Simulation summary

Q: What does PET-OMat-S (machine-learned potential) give for Zr_Nb in C11b niobium disilicide (1 in 9)?
A: The substitution energy is 0.3 eV.

Task: estimate the r2SCAN result for a neutral O interstitial in Mg3SbBi in P3m1 (under -0.8% of biaxial strain in the (0001) plane, 45-atom cell, from the pure elements) (remark: doubtful: it includes the strain energy of another functional's geometry).
Answer: defect formation energy -3.2 eV

Q: What does rev-vdW-DF2 give for RbSrAu10 in P6/mmm (remark: doubtful)?
A: The density of states within about 0.4 eV of the Fermi level is 0.328 states/eV per atom.

Task: estimate the PBEsol result for V_Al^{0} (site 1 of 4) in CoAl7 in P-6m2 (32-atom cell).
Answer: mean outward shift of the defect site's first shell of neighbours -0.132 Å and largest shift of a host atom 0.175 Å

Task: estimate the mBJ result for a neutral P interstitial in Al2BP3 in I-4m2 (30-atom cell).
Answer: net spin moment of the cell 1 μB and largest spin moment on one atom 0.252 μB

Q: What does SevenNet-l3i5 (machine-learned potential) give for ordered Hf0.5Zr0.5Ta2Nb3N6 in Cm?
A: The volume is 11 Å³/atom.

Task: estimate the PET-OMat-S (machine-learned potential) result for CoAuSi4 in R-3m.
Answer: volume 15 Å³/atom

Task: estimate the MACE-MPA-0 (machine-learned potential) result for the (10-10) surface of ThRh2 in P63/mmc (16.2 Å film).
Answer: surface energy 1.5 J/m2

Q: What does PBEsol give for hcp zinc in P63/mmc?
A: The volume is 14 Å³/atom.
In the lab, it shows a volume of 15.21 Å³/atom (diffraction).

Q: What does optB88-vdW give for the (0001) surface of Co3Si in P63/mmc (7.8 Å film)?
A: The density of states within about 0.2 eV of the Fermi level is 1.556 states/eV per atom.

Q: What does PET-MAD-S 1.6 (machine-learned potential) give for ZrTiO4 in P2/c?
A: The volume is 13 Å³/atom.

Task: estimate the PBE result for the (11-20) face of GaAlNAs in P3m1 (5.4 Å film).
Answer: electron affinity 4.6 eV

Task: estimate the LDA result for the (100) face of Ga2AlAs3 in Imm2 (4.0 Å film) (remark: doubtful: it includes the strain energy of another functional's geometry).
Answer: surface energy 0.7 J/m2

Task: estimate the LDA result for Nb2RuWO8 in P-1.
Answer: density of states within about 0.4 eV of the Fermi level 0.725 states/eV per atom

Task: estimate the r²SCAN+D3(BJ) result for ordered In0.5Ga0.5S0.25Se0.75 in P3m1 (remark: doubtful: it includes the strain energy of another functional's geometry).
Answer: energy of formation -0.7 eV/atom

Q: What does PBE+D3(BJ) give for a sheet of Ca2FeO3Cl in P4/nmm (1 layer)?
A: The mean distance to the nearest neighbour is 2.181 Å, the height between the outermost atoms is 11.84 Å and the lattice constant a is 3.779 Å.

Q: What does HSE06+D3(BJ) give for a sheet of ordered Sb2S1.5Se1.5 in Pm (1 layer)?
A: The calculated smallest direct gap is 1.758 eV.
Experiment gives Sb2S1.5Se1.5 (alloy, Pnma) a band gap of 1.33 eV (nanostructure, optical absorption).

Q: What does MACE-MPA-0 (machine-learned potential) give for W2TiVO8 in Cmmm (remark: doubtful: it relaxed to a cell whose proportions differ from the given one's by over 8%)?
A: The volume is 12 Å³/atom.

Task: estimate the PBE result for the (100) face of Ru2NiSi6 in Immm (5.8 Å film).
Answer: density of states within about 0.2 eV of the Fermi level 0.469 states/eV per atom

Q: What does PBEsol give for V_N^{0} (next to 1 In and 5 Y) in Y2InN3 in I4/mmm (30-atom cell) (remark: doubtful)?
A: The net spin moment of the cell is 0.292 μB and the largest spin moment on one atom is 0.036 μB.

Q: What does SCAN give for rock-salt zinc telluride (remark: doubtful)?
A: The density of states within about 0.4 eV of the Fermi level is 0.402 states/eV per atom.

Q: What does mBJ give for a neutral H interstitial in 1T-HfS2 in P-3m1 (under +3% of biaxial strain in the (0001) plane, 27-atom cell) (remark: doubtful)?
A: The net spin moment of the cell is 1 μB.

Q: What does HSE06 give for the (11-20) face of NaLuS2 (sodium lutetium sulfide) in R-3m (7.6 Å film)?
A: The calculated smallest direct gap is 3.567 eV.

Task: estimate the PBE result for the (010) face of ordered Hf0.5Ti0.5Si2 in Amm2 (3.6 Å film).
Answer: density of states within about 0.2 eV of the Fermi level 0.935 states/eV per atom

Q: What does PBE give for wurtzite silicon carbide?
A: The calculated widest gap near the Fermi level is 2.344 eV and the calculated gap between filled and empty levels is 2.344 eV.
In the lab, it shows a band gap of 3.2 eV (2H).

Task: estimate the GFN1-xTB (tight binding) result for zinc-blende AlAs in F-43m.
Answer: longitudinal speed of sound in a polycrystal 5.161 km/s, transverse speed of sound in a polycrystal 2.655 km/s and elastic Debye temperature 317.3 K
Measurements on it find a longitudinal speed of sound of 5.7 km/s (approximate, derived from GaAs/AlAs superlattice line frequencies with elastic model, along growth axis, Raman folded acoustic phonons) and a Debye temperature of 417 K (sphalerite).

Q: What does PBE give for the (11-20) face of ordered In0.5Ga0.5As0.5Sb0.5 in R3m (6.6 Å film)?
A: The mean distance to the nearest neighbour is 2.579 Å, the distance between the film's outermost nuclei is 4.926 Å and the shortest distance between two atoms is 2.452 Å.

Q: What does MACE-MPA-0 (machine-learned potential) give for CoNiAlAs in Pmc21?
A: The energy of formation is -0.3 eV/atom.

Task: estimate the PBEsol result for a neutral Te vacancy (site 1 of 2) in Te2Se7 in P1 (36-atom cell).
Answer: mean outward shift of the defect site's first shell of neighbours -0.115 Å and largest shift of a host atom 0.252 Å

Q: What does PBEsol give for the (001) face of alpha-PbO2-type germanium dioxide (4.8 Å film)?
A: The mean distance to the nearest neighbour is 1.749 Å, the distance between the film's outermost nuclei is 4.185 Å and the shortest distance between two atoms is 1.741 Å.

Task: estimate the PBEsol result for Sc4AlGaN6 in Cm.
Answer: hole mass (harmonic mean over directions) 0.430 m_e, highest zone-centre vibration of the computed cell 689.0 cm⁻¹ and energy of mixing from Sc2AlN3 and Sc2GaN3 in the Cmc21 structure 2.093 meV/atom

Task: estimate the PBE result for HYO2 in Pmn21.
Answer: lattice constant a 3.508 Å, lattice constant b 4.873 Å, lattice constant c 5.494 Å, density 4.311 g/cm³, mean distance to the nearest neighbour 1.485 Å and mean distance from Y to its 6 nearest neighbours 2.309 Å